Simulation summary

At the DFT-r2SCAN level, neutral interstitial He in ZnIn2GeO6 (R3) (40-site supercell, all Δμ = 0 relative to the elemental phases) shows a defect formation energy of 1.3 eV.
According to HSE12, La2Cu4AlSn3 (C222) has a density of states within about 0.4 eV of the Fermi level of 0.299 states/eV per atom.
According to DFT-r2SCAN, Ni replacing Pt in PtCuAl (P-3m1) (1/12 substitution) has a substitution energy of 1.0 eV.
At the DFT (LDA) level, Zn substituting for Cu in Cu2CoGeS4 (I-42m) (1 in 8) (remark: not the ground state) shows a net spin moment of the cell of 11 μB and a largest spin moment on one atom of 2.068 μB.
At the DFT-PBEsol level, the (110) surface of Heusler NbNi2Ga (Fm-3m) (4.2 Å film) shows a work function of 4.7 eV.
At the SevenNet-l3i5 (machine-learned potential) level, YFeB (P4/nmm) shows an energy of formation of -0.5 eV/atom.
At the optB88-vdW level, a (001) film of Mg2Pd4Sn3 (about 9 Å thick ({0001} on the underlying hexagonal axes), with Pb for the outermost Sn) shows a density of states within about 0.2 eV of the Fermi level of 0.398 states/eV per atom.
According to DFT-r2SCAN, the (10-10) surface of Y2Fe3Al (P63/mmc) (13.4 Å slab) has a net moment of 1.1 μB/atom.
At the PBEsol+DMFT level, the (001) surface of Sc2TaNbGe2 (P-4m2) (7.4 Å slab) shows a largest lasting moment of a d shell in the paramagnet of 0.101 μB, a largest instantaneous moment of a d shell of 1.701 μB and a mass enhancement of the quasiparticles of 1.022.
At the PBEsol+DMFT level, CuTiO3 (P-1) shows a largest lasting moment of a d shell in the paramagnet of 0.852 μB and a largest instantaneous moment of a d shell of 0.945 μB.
According to DFT-r2SCAN, the (001) surface of HgP2 (P43212) (9.8 Å film) has an electron affinity of 3.5 eV.
At the DFT-r2SCAN level, Se replacing C in antifluorite dimagnesium carbide (1/16 substitution) shows a substitution energy of 0.0 eV.
At the DFT-HSE06 level, TaCo2NiSi5 (P3m1) shows a density of states within about 0.2 eV of the Fermi level of 0.157 states/eV per atom.
According to DFT-HSE06, MgIr2Zn6 (R-3m) (remark: doubtful: it includes the strain energy of another functional's geometry) has an energy of formation of -0.2 eV/atom.
According to DFT (LDA), the (11-20) surface of Ba2AgSi (R3m) (6.8 Å slab) has a work function of 2.0 eV.
According to r2SCAN+D3(BJ), HBiSe2O6 (Cc) has a volume of 15 Å³/atom.
At the DFT-r2SCAN level, the (110) surface of CoPtNi2Al4 (P4mm) (10.2 Å slab) shows a mean distance to the nearest neighbour of 2.457 Å, a distance between the film's outermost nuclei of 8.477 Å and a shortest distance between two atoms of 2.377 Å.
At the BEEF-vdW level, the neutral N vacancy in V3N2 (R-3c) (vanadium-rich, 40 atoms/cell) (remark: doubtful: it includes the strain energy of another functional's geometry) shows a defect formation energy of -0.3 eV.
At the DFT-HSE06 level, the neutral Ga vacancy (8-fold site) in Ru3PtGa4 (R-3m) (periodic cell with 32 atoms) (remark: doubtful: the average over energy may be far from the value at the Fermi level itself, and can even change the other way) shows a density of states within about 0.4 eV of the Fermi level of 0.309 states/eV per atom.
According to evGW0@r2SCAN, Cr replacing Al in double perovskite strontium aluminum niobate (1/4 substitution) has a computed widest gap near the Fermi level of 3.971 eV and a computed gap between filled and empty levels of 3.971 eV.
At the DFT-PBEsol level, Rb2Ga2As2O (C2/m) shows a bulk modulus of 32 GPa.
At the r2SCAN+D3(BJ) level, the neutral O vacancy (site 1 of 2) in Ca2VO3 (Immm) (36-site supercell, all Δμ = 0 relative to the elemental phases) (remark: doubtful: it includes the strain energy of another functional's geometry) shows a defect formation energy of 6.6 eV.
According to DFT (LDA), PtPdCu2 (Fm-3m) has a density of states within about 0.2 eV of the Fermi level of 1.245 states/eV per atom and a mean Fermi velocity of 2.157 10⁵ m/s.
At the DFT-r2SCAN level, BaHfP2O8 (C2/m) (remark: doubtful) shows a hole mass (harmonic mean over directions) of 2.831 m_e.
According to DFT-r2SCAN, Na replacing Ca in Sr3CaF8 (I4/mmm) (1/4 substitution) has a net spin moment of the cell of 1 μB and a largest spin moment on one atom of 0.087 μB.
According to optB86b-vdW, WRu3 (I4/mmm) has a density of states within about 0.2 eV of the Fermi level of 0.865 states/eV per atom and a mean Fermi velocity of 4.894 10⁵ m/s.
According to DFT-PBEsol, the (001) surface of yttrium sesquitelluride (Fddd) (12.9 Å slab) has a computed smallest direct gap of 0.930 eV.
At the DFT-r2SCAN level, the (110) surface of Y2PtAg (P4/mmm) (5.0 Å slab) (remark: doubtful) shows a density of states within about 0.2 eV of the Fermi level of 0.871 states/eV per atom.
According to HISS+SOC, the (010) surface of Cd2HgO3 (Imm2) (10.8 Å slab) has a computed smallest direct gap of 1.506 eV.
At the AM05 level, In8N3As5 (I-4m2) shows a density of states within about 0.4 eV of the Fermi level of 0.217 states/eV per atom.
According to PBEsol+DMFT, the (110) surface of Ti4FeZn (P4/mmm) (6.2 Å slab) has a computed band gap of 0.0 eV.
According to DFT-PBEsol, TmCrO4 (I41/amd) has a lattice constant a of 7.087 Å, a lattice constant c of 6.147 Å, a density of 6.131 g/cm³, a mean distance to the nearest neighbour of 1.774 Å and a shortest distance between two atoms of 1.671 Å. In the lab, it shows a = 7.032, c = 6.181 Å (diffraction).